{"formula": "orthorhombic Nb11Ru", "sg": "Immm", "case": "-1.5% [010] uniaxial strain", "xc": "PBEsol", "density of electronic states g(E) within roughly 0.4 eV on either side of the Fermi level [states/eV per atom]": 1.082, "E_strain [meV/atom]": 2.896, "axial stress under uniaxial loading (tensile positive) [GPa]": -3.147}
{"formula": "rhombohedral La2Co2Pb", "sg": "R-3m", "case": "keeping the La2Co2Ge lattice", "xc": "HSE06", "density of electronic states g(E) within roughly 0.2 eV on either side of the Fermi level [states/eV per atom]": 0.876}
{"formula": "trigonal Co2Cu3In5", "sg": "P3m1", "xc": "r2SCAN", "remark": "doubtful: it includes the strain energy of another functional's geometry", "ΔE_f [eV/atom]": 0.3}
{"formula": "orthorhombic Al5Sc3", "sg": "Cmmm", "xc": "HSE06", "θ_D^el [K]": 550.6}
{"formula": "tetragonal Fe2Co4AlZn", "sg": "P4/nmm", "xc": "SevenNet-l3i5 (machine-learned potential)", "ΔE_f [eV/atom]": -0.3}
{"formula": "NbZr2Se3Te2S", "sg": "Cm", "xc": "r2SCAN+D3(BJ)", "V/N [Å3/atom]": 26}
{"formula": "Si", "sg": "C2/m", "xc": "GFN1-xTB (tight binding)", "frequency of the lowest Γ-point optical mode (negative values denote imaginary frequencies) [cm-1]": 88.72}
{"formula": "cubic Rb2MnI6", "sg": "Fm-3m", "xc": "SevenNet-l3i5 (machine-learned potential)", "Voigt–Reuss–Hill shear modulus [GPa]": 2.20, "Hill-averaged Young's modulus [GPa]": 6.02, "elastic constant C11 [GPa]": 10.07, "elastic constant C12 [GPa]": 6.68, "elastic constant C44 [GPa]": 2.61, "ν (Hill average)": 0.371}
{"formula": "InAl5As5Sb", "sg": "Cm", "case": "-0.8% uniaxial strain along [010]", "xc": "PBEsol", "E_strain [meV/atom]": 0.474, "axial stress under uniaxial loading (tensile positive) [GPa]": -0.759}
{"formula": "orthorhombic Fe2Pd3Pt2Ni", "sg": "Amm2", "xc": "LDA", "magnetization M [μ_B/atom]": 0.9}
{"formula": "orthorhombic Ru3CoAgAl4", "sg": "Fmm2", "case": "+3.6% (001) biaxial strain, out-of-plane dimension fixed", "xc": "HSE06", "magnetization M [μ_B/atom]": 0.3}
{"formula": "ZrW2HfC4", "sg": "C2/m", "xc": "LDA", "remark": "doubtful: it includes the strain energy of another functional's geometry", "ΔE_f [eV/atom]": -0.5}
{"formula": "SnGeBi4Se8", "sg": "R3m", "xc": "AM05", "remark": "doubtful: it includes the strain energy of another functional's geometry", "ΔE_f [eV/atom]": -0.3}
{"formula": "Cs3H2F", "sg": "Cmcm", "xc": "r2SCAN+D3(BJ)", "V/N [Å3/atom]": 29}
{"formula": "tetragonal MgInSnP", "sg": "P4mm", "xc": "r2SCAN", "density of electronic states g(E) within roughly 0.2 eV on either side of the Fermi level [states/eV per atom]": 0.320, "average v_F [10⁵ m/s]": 6.622}
{"formula": "rhombohedral MnTe (manganese telluride)", "sg": "R-3m", "xc": "SevenNet-l3i5 (machine-learned potential)", "V/N [Å3/atom]": 24, "experiment": "MnTe (P63/mmc): volume 25.20 Å³/atom (diffraction)"}
{"formula": "rhombohedral Ta6C3N", "sg": "R3", "xc": "r2SCAN", "lattice parameter along the a axis [Å]": 5.407, "lattice constant c [Å]": 15.05, "D_calc [g/cm^3]": 14.85, "⟨d_NN⟩ [Å]": 2.150}
{"formula": "cubic CsKUBr6", "sg": "F-43m", "case": "biaxially strained by +0.5% in the (111) plane", "xc": "SevenNet-l3i5 (machine-learned potential)", "E_strain [meV/atom]": 0.096, "mean biaxial stress (tension positive) [GPa]": 0.081}
{"formula": "CdBi2S4", "sg": "R-3m", "case": "-0.75% uniaxial strain along [1-100]", "xc": "r2SCAN+D3(BJ)", "orientationally averaged effective hole mass (harmonic average) [m_0]": 1.440, "E_strain [meV/atom]": 0.365, "axial stress under uniaxial loading (tensile positive) [GPa]": -0.588}
{"formula": "Mo3Te4", "sg": "R-3", "case": "+1.6% biaxial strain in the (11-20) plane", "xc": "r2SCAN", "E_strain [meV/atom]": 1.959, "mean biaxial stress (tension positive) [GPa]": 0.806}
{"formula": "monoclinic C7H7NO2S4", "sg": "P21/c", "case": "pressure: 1 GPa", "xc": "MGGAC", "remark": "doubtful", "orientationally averaged effective hole mass (harmonic average) [m_0]": 4.595}
{"formula": "monoclinic Li2BaSiSTeSe2", "sg": "Cm", "xc": "AM05", "V/N [Å3/atom]": 26}
{"formula": "tetragonal TiO2 (titanium dioxide)", "sg": "I41/a", "case": "keeping the NbO2 lattice", "xc": "PBEsol", "m_e* [m_0]": 1.23, "experiment": "unstrained TiO2 (anatase, I41/amd): electron mass 1 m_e (approximate)"}
{"formula": "LuScCu2O2Se2", "sg": "P4mm", "xc": "HSE06", "calculated smallest direct gap [eV]": 2.328, "median photon energy hν for optical transitions [eV]": 6.385}
{"formula": "triclinic CaMg2CdTe3Se", "sg": "P1", "xc": "sX-LDA", "calculated energy band gap [eV]": 1.3}
{"formula": "trigonal H2Ca2O3", "sg": "P-3m1", "case": "+0.8% [11-20] uniaxial strain", "xc": "r2SCAN+rVV10", "calculated smallest direct gap [eV]": 4.489}
{"formula": "orthorhombic MgZn3Se2Te2", "sg": "Cmm2", "xc": "PET-MAD-S 1.6 (machine-learned potential)", "ΔE_f [eV/atom]": -0.8}
{"formula": "trigonal PbCd2S3", "sg": "P3m1", "xc": "PBEsol", "orientationally averaged effective hole mass (harmonic average) [m_0]": 0.798}
{"formula": "orthorhombic Cu3ZnAl2", "sg": "Immm", "xc": "PBEsol", "V/N [Å3/atom]": 13}
{"formula": "cubic UPd4Sn", "sg": "F-43m", "xc": "PBEsol", "ΔE_f [eV/atom]": -0.4}
{"formula": "Cu4ZnHgSn2Se6Te2", "sg": "Cm", "case": "-1.5% uniaxial strain along [010]", "xc": "optPBE-vdW", "V/N [Å3/atom]": 26}
{"formula": "Re4Se5Te3", "sg": "P3m1", "xc": "LDA", "density of electronic states g(E) within roughly 0.4 eV on either side of the Fermi level [states/eV per atom]": 0.879}